TiNi8 [I4/mmm]
functional: CHGNet 0.3.0 (machine-learned potential)
volume: 11.1 Å³/atom

Co2Mg2Si [P4/mbm, tetragonal]
functional: OFR2
density of states within about 0.4 eV of the Fermi level: 0.587 states/eV per atom

AlInCu2S2Se2 [C2, monoclinic]
functional: PBEsol
volume: 20.9 Å³/atom

Nb2GaN [P63/mmc]
functional: PBEsol
lattice constant a: 3.123 Å
lattice constant c: 13.20 Å

Ta3Nb4Mn [P4/mmm], (110) surface, 4.5 Å film
functional: HSE06
remark: doubtful: the cells may be in different spin or electronic states, so their differences needn't come from the stated change
density of states within about 0.2 eV of the Fermi level: 0.708 states/eV per atom

MoNb2Hf [P4/mmm, tetragonal], chromium atom occupying a niobium lattice site (Cr_Nb), 1 in 16
functional: r2SCAN
density of states within about 0.4 eV of the Fermi level: 1.110 states/eV per atom

GaMg2 [P6_3/mmc, hexagonal]
functional: HSE06
calculated band gap: 0.00 eV

Zn5Cd3Te8 [P1, triclinic], chlorine atom occupying a tellurium lattice site (Cl_Te) (site 7 of 8), 1 in 16
functional: r2SCAN
substitution energy: 0.56 eV

Ta6Ga5 [P63/mmc], neutral Ta vacancy (11-fold site), 44-atom cell
functional: PBEsol
density of states within about 0.4 eV of the Fermi level: 0.485 states/eV per atom

Bi2LiK2RbCs2 [R3m, rhombohedral]
functional: r2SCAN
energy of formation: -0.54 eV/atom

AuAg2S2 [I4/mmm], (101) surface, 3.6 Å film
functional: HSE06
density of states within about 0.2 eV of the Fermi level: 0.203 states/eV per atom

GaZn2CaSi [I-4m2, tetragonal]
functional: HSEsol
calculated band gap: 0.00 eV

sodium peroxide [C2/m, monoclinic]
functional: PBEsol
volume: 13.7 Å³/atom
experiment: NaO (P-62m): volume 12.48 Å³/atom (diffraction)

LaRhPdSi2 [I-4m2], (100) surface, 6.2 Å film
functional: r²SCAN+SOC
work function: 3.79 eV

Ga4NP2As [Cm, monoclinic], silicon atom occupying a nitrogen lattice site (Si_N), 1 in 4
functional: LDA
remark: doubtful: it includes the strain energy of another functional's geometry
substitution energy: 1.39 eV

Al4PtIr3 [P4/mmm, tetragonal], neutral platinum vacancy (V_Pt), 32-atom cell
functional: r2SCAN
density of states within about 0.4 eV of the Fermi level: 0.200 states/eV per atom

Ag3LaSb2 [P-3m1, trigonal], neutral lanthanum interstitial (La_i), 36-atom cell, from the pure elements
functional: HSE06
remark: doubtful: it includes the strain energy of another functional's geometry
defect formation energy: 3.43 eV

strontium hafnate [Cmcm, orthorhombic], ruthenium atom occupying a strontium lattice site (Ru_Sr) (4-fold site), 1 in 8
functional: AM05
substitution energy: 9.08 eV

BiSnCuCo (11-20) surface [P3m1, trigonal], 8.1 Å film
functional: HSE12
remark: doubtful: it includes the strain energy of another functional's geometry
surface energy: 1.09 J/m2

BiGaSr [Pnma, orthorhombic], neutral antisite gallium on the bismuth sublattice (Ga_Bi), 24-atom cell
functional: optB88-vdW
density of states within about 0.4 eV of the Fermi level: 0.304 states/eV per atom

Pt8Ba2As [Cm, monoclinic]
functional: r2SCAN
lattice constant a: 5.604 Å
lattice constant b: 18.28 Å
lattice constant c: 4.258 Å

V2SeS3N6Cl4 [P1]
functional: PET-OMat-S+D3(BJ) (machine-learned potential)
energy of formation: -0.36 eV/atom

In3Ti5 [Cmmm, orthorhombic], neutral indium vacancy (V_In) (next to 2 In and 10 Ti), 32-atom cell
functional: HSE12s
density of states within about 0.4 eV of the Fermi level: 0.845 states/eV per atom

Sb2TeSe4 [C2/m, monoclinic]
functional: r²SCAN+D3(BJ)
bulk modulus: 12 GPa

TaNbMoAl9 [Fmm2]
functional: r²SCAN-L
density of states within about 0.4 eV of the Fermi level: 0.316 states/eV per atom

Ga4Nb2Ti [I4/mmm, tetragonal], neutral titanium vacancy (V_Ti), 28-atom cell
functional: HISS
density of states within about 0.4 eV of the Fermi level: 0.321 states/eV per atom

Cu2ScLuO2SeS [Imm2, orthorhombic]
functional: PBEsol
mean electron mass: 0.27 m_e

Cu2Au5 (110) surface [C2/c, monoclinic], 8.9 Å film
functional: HSE06
remark: doubtful
density of states within about 0.2 eV of the Fermi level: 0.205 states/eV per atom

Y5Ge3O [P6_3/mcm, hexagonal], lanthanum atom occupying an yttrium lattice site (La_Y) (8-fold site), 1 in 20
functional: r2SCAN
lattice constant a: 8.464 Å
lattice constant c: 6.307 Å
mean distance from the doped site to its 8 nearest neighbours: 3.120 Å
change in volume per atom: 1.082 %

Ir4BaGe6 [I-42m, tetragonal]
functional: SevenNet-0 (machine-learned potential)
remark: doubtful: the cell is unstable against strain in DFT
bulk modulus: 124 GPa

Pt4Mo5 (110) surface [I4/mmm, tetragonal], 17.7 Å film
functional: PET-OMAD-S (machine-learned potential)
surface energy: 2.31 J/m2

AgCu9 [C2/m], (010) surface, 5.4 Å film
functional: HISS
remark: doubtful: it includes the strain energy of another functional's geometry
surface energy: 1.32 J/m2